Computed values

- Bi2InSbS2Te4 [Pm]: PBE+D3(BJ) mean bond length at the Sb site for 6-fold coordination 2.970 Å, mean bond length at the In site for 6-fold coordination 2.865 Å
- GeSiC2 [P-6m2], neutral Ge vacancy, 36-atom cell, from the pure elements: rVV10 ΔE$_{f}$ 7.0 eV
- CaAs$_{2}$O$_{6}$ [P-31m]: PBE+D3 atomic volume 12 A^3/atom
- LaAuSb$_{2}$ [P4/nmm]: PET-OMat-S (machine-learned potential) E$_{f}$ -0.8 eV/atom
- NbTa3Si4 [Pmm2]: rSCAN N(E) within ~0.4 eV of E$_{F}$ 0.393 states/eV per atom
- Co3PdAg5Sn3 [P3m1]: MACE-MPA-0 (machine-learned potential) atomic volume 17 A^3/atom
- CsKH$_{2}$F$_{4}$ [I422]: PBE+D3(BJ) theoretical bandgap 6.6 eV
- NaLi$_{3}$Cr$_{2}$O$_{8}$ [C2/m]: PBEsol mean bond length at the Na site for 4-fold coordination 2.338 Å, mean bond length at the Li site for 4-fold coordination 2.064 Å
- SrPd$_{2}$PAs [P4mm]: PBE compression modulus 71 GPa
- (11-20)-oriented magnesium zirconate surface [R3c], 5.3 Å thick film: PBEsol electron affinity 1.9 eV
- Mg5Zn2Se7 [Immm]: PET-OMat-S (machine-learned potential) atomic volume 21 A^3/atom
- Mo4Se7S [R3m], sheet, 1 layer: r2SCAN+D3(BJ) cleavage energy 0.4 J/m2
- (001)-oriented FeSi-type RuGe surface, 4.8 Å thick film: PBE (remark: doubtful: it includes the strain energy of another functional's geometry) specific surface energy 1.2 J/m2
- L11 PtCu [R-3m]: PBE E$_{f}$ -0.2 eV/atom
- zinc-blende InSb [F-43m]: PBE (remark: doubtful) G$_{H}$ 16.45 GPa, VRH Young's modulus 43.00 GPa, C11 52.73 GPa, C12 29.41 GPa, C44 20.72 GPa, Poisson's ratio (Hill) 0.307; vs lab value: shear modulus 22.1 GPa (isotropic average of measured elastic constants), Young's modulus 61.9 GPa (zincblende, isotropic polycrystal average), C11 67.2 GPa (zincblende, 298 K), C12 36.45 GPa (zincblende), C44 31.32 GPa (zincblende, extrapolated to 0 K from 4.2 K, at 10 MHz, ultrasound), Poisson's ratio 0.298 (isotropic average of measured elastic constants)
- P-gold monobromide, two-dimensional structure, 1L: PET-OMAD-S (machine-learned potential) (remark: doubtful: it includes the strain energy of another functional's geometry) E$_{f}$ -0.1 eV/atom
- (010)-oriented Ba$_{2}$Si$_{3}$Ge surface [Imm2], 9.4 Å thick film: PBE N(E) within ~0.2 eV of E$_{F}$ 0.398 states/eV per atom
- BiSbSTe$_{2}$ [Cm]: PBE theoretical bandgap 0.5 eV
- (0001)-oriented germanium surface [P6$_{3}$/mmc], 12.4 Å thick film: r2SCAN+SOC (remark: doubtful: it includes the strain energy of another functional's geometry) specific surface energy 0.3 J/m2; vs lab value: Ge (Fd-3m): surface energy 1.06 J/m² ({111} implied)
- Ta3NbS8 [C2/m], neutral Nb-on-Ta antisite (site 1 of 2), 24-atom cell: PBE+D3(BJ) N(E) within ~0.4 eV of E$_{F}$ 0.451 states/eV per atom
- YGaAl2N4 [C2/m], (010) surface, 7.7 Å film: HSE06 electron affinity 4.0 eV
- YTi$_{2}$Ga$_{4}$ [I4/mmm], neutral Ga-site vacancy (V$_{Ga}$), supercell of 28 atoms: LDA N(E) within ~0.4 eV of E$_{F}$ 0.831 states/eV per atom
- InGa$_{2}$PAs$_{2}$ [Imm2], neutral antisite Ga on the P sublattice (Ga$_{P}$), 30-atom cell, μ$_{i}$ = μ$_{i}$(pure element): PET-MAD-S 1.6 (machine-learned potential) ΔE$_{f}$ 2.0 eV
- hafnium germanate [I4$_{1}$/a]: r2SCAN theoretical direct band gap 4.670 eV
- (001)-oriented titania-II surface, 12.2 Å thick film: PBEsol average nearest-neighbor distance 1.845 Å, vertical distance between the film's topmost and bottommost nuclei 11.33 Å, min. internuclear distance 1.811 Å
- WMoTe$_{4}$ [Cm], two-dimensional structure, 1L: MACE-MPA-0+D3(BJ) (machine-learned potential) E$_{f}$ -0.1 eV/atom
- YNbO4 [Imm2], (010) surface, 6.6 Å film: HSE06@PBE theoretical bandgap 5.6 eV; vs lab value: bulk YNbO4 (monoclinic fergusonite, C2/c): band gap 4.55 eV (powder, UV-vis diffuse reflectance)
- TaSi$_{4}$C$_{5}$ [P3m1], B replacing C (B$_{C}$) (site 5 of 5), 1 out of 20: PBEsol substitution energy 0.9 eV
- (110)-oriented beta-copper(II) pyrophosphate surface [C2/m], 10.4 Å thick film: r2SCAN electron affinity 6.3 eV
- Cu6AlBi [P-6m2]: r2SCAN atomic volume 14 A^3/atom
- magnesia, neutral Mg-site vacancy (V$_{Mg}$), 54-atom simulation cell, Mg-rich chemical potentials: LAK (remark: doubtful: it includes the strain energy of another functional's geometry) ΔE$_{f}$ 8.9 eV
- InGaAsSb [R3m], (11-20) surface, 6.5 Å film: PBE specific surface energy 0.3 J/m2